1. MnP-type cobalt monoarsenide: GGA-PBE cell volume per atom 13.5 Å3/atom [experiment: volume 13.52 Å³/atom (diffraction)]
2. Janus SnSSe [P3m1]: r²SCAN+D3(BJ) cell volume per atom 24.6 Å3/atom